Cu₂CdSnSe₃Te [Cm], biaxially strained by -0.5% in the (010) plane
functional: BEEF-vdW
remark: without LO-TO splitting
highest phonon wavenumber at q = 0 (without LO–TO splitting): 204 cm⁻¹

Cs₃SeO₄F [P4̄3m], in the unit cell of Cs₃TeO₄F
functional: HSE06 hybrid DFT
remark: doubtful: two programs disagree under PBEsol; without LO-TO splitting
highest phonon wavenumber at q = 0 (without LO–TO splitting): 866 cm⁻¹

MnAl [P4/mmm], at 10 GPa
functional: DFT (PBEsol)
remark: without LO-TO splitting
highest phonon wavenumber at q = 0 (without LO–TO splitting): 382 cm⁻¹

Zn₃CdSSeTe₂ [Cm]
functional: PET-MAD-S 1.6 (machine-learned potential)
remark: without LO-TO splitting
highest phonon wavenumber at q = 0 (without LO–TO splitting): 278 cm⁻¹

WMnRuAl [F4̄3m]
functional: r2SCAN meta-GGA
remark: without LO-TO splitting
highest phonon wavenumber at q = 0 (without LO–TO splitting): 340 cm⁻¹

Sn3Si3N8 [R-3m]
functional: MACE-MPA-0 (machine-learned potential)
remark: without LO-TO splitting
highest phonon wavenumber at q = 0 (without LO–TO splitting): 751 cm⁻¹

RbNaH2Cl4 [I422]
functional: SevenNet-0 (machine-learned potential)
remark: without LO-TO splitting
highest phonon wavenumber at q = 0 (without LO–TO splitting): 821 cm⁻¹

Ga₂Al₃As₅ [C2]
functional: DFT (PBEsol)
remark: without LO-TO splitting
highest phonon wavenumber at q = 0 (without LO–TO splitting): 353 cm⁻¹

ZrS₂ [Fd3̄m]
functional: PET-OMAD-S (machine-learned potential)
remark: without LO-TO splitting
highest phonon wavenumber at q = 0 (without LO–TO splitting): 327 cm⁻¹
measured: ZrS2 (P-3m1): highest zone-centre phonon 335 cm⁻¹ (Raman at room temperature)

NaAlI₄ [I4̄]
functional: N12
remark: without LO-TO splitting
highest phonon wavenumber at q = 0 (without LO–TO splitting): 336 cm⁻¹

MgHgTe₂ [I4̄2d]
functional: PET-OMat-S (machine-learned potential)
remark: without LO-TO splitting
highest phonon wavenumber at q = 0 (without LO–TO splitting): 243 cm⁻¹

Cs2AgCl [R3m]
functional: r2SCAN meta-GGA
remark: without LO-TO splitting
highest phonon wavenumber at q = 0 (without LO–TO splitting): 110 cm⁻¹

CuIn2AsSe2 [I-4m2], -3% biaxial strain in the (001) plane
functional: MACE-MPA-0 (machine-learned potential)
remark: without LO-TO splitting
highest phonon wavenumber at q = 0 (without LO–TO splitting): 223 cm⁻¹

MgIr₂Sn₂ [P3̄m1], biaxially strained by -1.5% in the (112̄0) plane
functional: HSE06 hybrid DFT
remark: without LO-TO splitting
highest phonon wavenumber at q = 0 (without LO–TO splitting): 321 cm⁻¹

Hg₂ZnSe₃ [P3m1], 4 GPa
functional: CHGNet 0.3.0 (machine-learned potential)
remark: doubtful: it relaxed to a cell whose proportions differ from the given one's by over 8%; without LO-TO splitting
highest phonon wavenumber at q = 0 (without LO–TO splitting): 205 cm⁻¹

AgCN [P6mm]
functional: optB86b-vdW
remark: doubtful: it relaxed to a cell whose proportions differ from the given one's by over 8%; without LO-TO splitting
highest phonon wavenumber at q = 0 (without LO–TO splitting): 2242 cm⁻¹
measured: AgCN (R3m): highest zone-centre phonon 2164 cm⁻¹ (powder, infrared spectroscopy)

GeSeS [P2/m], on the lattice of SiSeS
functional: DFT-LDA
remark: without LO-TO splitting
highest phonon wavenumber at q = 0 (without LO–TO splitting): 366 cm⁻¹

Cd₃Se₂Te [C2]
functional: r2SCAN meta-GGA
remark: without LO-TO splitting
highest phonon wavenumber at q = 0 (without LO–TO splitting): 185 cm⁻¹

NaTaOCl₄ [C2], -2.4% (100) biaxial strain, out-of-plane dimension fixed
functional: r2SCAN+D3(BJ)
remark: without LO-TO splitting
highest phonon wavenumber at q = 0 (without LO–TO splitting): 598 cm⁻¹

BaSr₂Te₃ [P3̄m1]
functional: DFT (PBEsol)
remark: without LO-TO splitting
highest phonon wavenumber at q = 0 (without LO–TO splitting): 150 cm⁻¹

CsBrF₆ [R3̄m], biaxially strained by +0.75% in the (112̄0) plane
functional: DFT (PBEsol)
remark: without LO-TO splitting
highest phonon wavenumber at q = 0 (without LO–TO splitting): 554 cm⁻¹
measured: unstrained CsBrF6 (R-3): highest zone-centre phonon 562 cm⁻¹ (powder, Raman)

V₅Pd [Cmmm], 4.5 GPa
functional: r2SCAN meta-GGA
remark: without LO-TO splitting
highest phonon wavenumber at q = 0 (without LO–TO splitting): 302 cm⁻¹

Bi2Te5 [C2/m]
functional: DFT-LDA
remark: without LO-TO splitting
highest phonon wavenumber at q = 0 (without LO–TO splitting): 137 cm⁻¹

anatase TiO2 [I41/amd]
functional: Buckingham (force field)
remark: without LO-TO splitting
highest phonon wavenumber at q = 0 (without LO–TO splitting): 825 cm⁻¹
measured: highest zone-centre phonon 639 cm⁻¹ (anatase, powder, Raman)